Simulation summary

- rhombohedral boron suboxide in R$\bar{3}$m, under uniaxial strain of +0.8% in the [1$\bar{1}$00] direction: r2SCAN+rVV10 (remark: doubtful) m$_h$* (harmonic average over directions) 0.505 m₀
- cadmoselite (cadmium selenide): GW (G0W0@LDA) calculated direct gap E$_g$,dir 1.045 eV; vs experiment: band gap 1.7 eV (300 K)
- AuIn3 in C2/m, -1.5% biaxial strain in the (001) plane: PW91 average volume per atom 25.2 A^3/atom
- rhombohedral ScBi$_2$FeO$_6$ in R3: SevenNet-0 (machine-learned potential) isotropic shear modulus μ (Hill approximation) 39.78 GPa, Young's modulus (Voigt–Reuss–Hill average) 102.2 GPa, C11 161.4 GPa, C12 78.66 GPa, C13 36.20 GPa, C33 113.3 GPa
- tetragonal Mn$_2$AuZn in P4/mmm: GGA-PBE (remark: doubtful: it includes the strain energy of another functional's geometry) heat of formation 0.01 eV atom⁻¹
- beta-tin nitride, (0001)-plane biaxial strain: +2%: GGA-PBEsol average volume per atom 17.1 A^3/atom
- monoclinic CdZn$_3$O$_4$ in Cm, under uniaxial strain of +1% in the [100] direction: HSE06@PBE calculated direct gap E$_g$,dir 1.861 eV; vs experiment: CdZn3O4 (alloy, P63mc): band gap 2.46 eV (film, near-band-edge luminescence)
- indium(I) chloride, 2D form, in the InBr lattice: HSE06@PBE calculated E$_g$ 3.65 eV
- trigonal InGaP$_2$ in P3m1: GW (G0W0@PBE) calculated E$_g$ 1.27 eV; vs experiment: InGaP2 (alloy, F-43m): band gap 1.9 eV (295 K)
- tetragonal VHfCN in I$\bar{4}$m2: MS2 (remark: doubtful: it includes the strain energy of another functional's geometry) heat of formation -1.01 eV atom⁻¹
- tetragonal CSi$_5$ in I$\bar{4}$m2, +0.75% [100]/[001] shear strain: GFN1-xTB (tight binding) DOS within ~0.2 eV of E$_F$ 0.048 states/eV per atom, strain energy E$_s$ 0.228 meV per atom, τ 0.545 GPa
- orthorhombic HfTi$_3$O$_8$ in C222, (001)-plane biaxial strain: -3%: GFN1-xTB (tight binding) strain energy E$_s$ 11.99 meV per atom, mean in-plane normal stress in the tension-positive convention -6.143 GPa
- ZrO2 in P42/nmc: rigid-ion Morse (force field) (remark: doubtful; without LO-TO splitting) highest optical phonon frequency at Γ 714 1/cm; vs experiment: highest zone-centre phonon 648 cm⁻¹ (tetragonal, powder, Raman spectroscopy)
- B2 AuLi: r2SCAN meta-GGA average volume per atom 14.8 A^3/atom
- HfTa5C6 in P-3m1: PET-OMat-S (machine-learned potential) lowest optical-branch frequency at the BZ center (negative for an imaginary mode) 72.01 1/cm
- tetragonal lithium hydroxide in P4/nmm: r2SCAN+D3(BJ) cell parameter a 3.476 Å, mass density 1.619 g/cm^3, mean distance to the closest neighbouring atom 1.286 Å, shortest Li–neighbor distance in the first coordination shell 1.932 Å, d$_{max}$ from Li to its first coordination shell 1.932 Å; vs experiment: a = 3.549, c = 4.334 Å (tetragonal, single crystal, single-crystal neutron diffraction), density 1.46 g/cm³ (tetragonal, 298 K)
- rhombohedral PZT 50/50 in R3m: r2SCAN meta-GGA calculated direct gap E$_g$,dir 3.124 eV
- rhombohedral Zr$_7$Co$_6$ in R$\bar{3}$m: GGA-PBEsol heat of formation -0.29 eV atom⁻¹
- orthorhombic Ga$_2$AlN$_3$ in Cmc2$_1$, (001)-plane biaxial strain: -1.6%: GGA-PBEsol cell parameter a 3.108 Å, b-axis length 16.13 Å, lattice constant c 5.167 Å, mass density 5.344 g/cm^3, mean distance to the closest neighbouring atom 1.893 Å, shortest Al–neighbor distance in the first coordination shell 1.868 Å
- tetragonal IrCo$_2$Pt in I$\bar{4}$m2, (100)-plane biaxial strain: +0.5%: GGA-PBEsol average volume per atom 12.6 A^3/atom
- orthorhombic TiNb$_7$N$_8$ in Pmmm: GGA-PBEsol mass density 8.124 g/cm^3, mean distance to the closest neighbouring atom 2.158 Å, cell parameter a 3.080 Å, b-axis length 6.180 Å, lattice constant c 8.700 Å, average Ti-site bond length (6 nearest neighbors) 2.136 Å
- hexagonal Ru$_2$Co in P$\bar{6}$2m, in the Ru$_2$Pt lattice: GGA-PBEsol DOS within ~0.2 eV of E$_F$ 1.316 states/eV per atom, spin polarisation near the Fermi level -0.60 %, maximum atom-resolved spin moment 1.096 Bohr magnetons, intraband plasma frequency ω$_p$ (isotropic average) 5.193 eV, ħω_p,ab 5.014 eV, Drude ħω_p (c-axis component) 5.534 eV
- orthorhombic HfZr$_3$O$_8$ in Pmm2, under biaxial strain of +2.4% in the (100) plane, other dimensions fixed: GGA-PBE (remark: doubtful) m$_h$* (harmonic average over directions) 1.477 m₀
- monoclinic Y$_2$HfTiO$_7$ in Cm, (010)-plane biaxial strain: -3%: GGA-PBEsol m$_h$* (harmonic average over directions) 1.384 m₀
- rhombohedral Al$_2$B$_2$N$_3$As in R3m: PBE+D3(BJ) cell parameter a 2.753 Å, lattice constant c 37.14 Å, mass density 3.934 g/cm^3, mean distance to the closest neighbouring atom 1.744 Å, shortest As–neighbor distance in the first coordination shell 2.177 Å, d$_{max}$ from As to its first coordination shell 2.177 Å
- ordered In0.5Al0.5GaS3 in Cm, uniaxial [010] strain of +1.5%: GGA-PBEsol (remark: doubtful) m$_h$* (harmonic average over directions) 0.928 m₀
- monoclinic PtAgCu$_4$ in Pm: EAM (force field) isotropic shear modulus μ (Hill approximation) 29.76 GPa, Young's modulus (Voigt–Reuss–Hill average) 81.58 GPa
- tetragonal Sn$_4$Se$_3$Te in P4mm: DFT-LDA average volume per atom 27.1 A^3/atom
- tetragonal ScBiO$_2$Te in I4mm, under biaxial strain of -3% in the (110) plane, other dimensions fixed: GGA-PBEsol mean distance to the closest neighbouring atom 2.350 Å, shortest Bi–neighbor distance in the first coordination shell 2.287 Å, d$_{max}$ from Bi to its first coordination shell 2.287 Å
- As2Se3 in C2/m: r2SCAN+rVV10 (remark: doubtful) m$_h$* (harmonic average over directions) 0.704 m₀
- tetragonal Sc$_3$Y$_2$N$_5$ in I4/mmm: PET-MAD-S 1.6 (machine-learned potential) heat of formation -2.06 eV atom⁻¹
- monoclinic In$_2$PAs in Cm: DFT-LDA average volume per atom 26.2 A^3/atom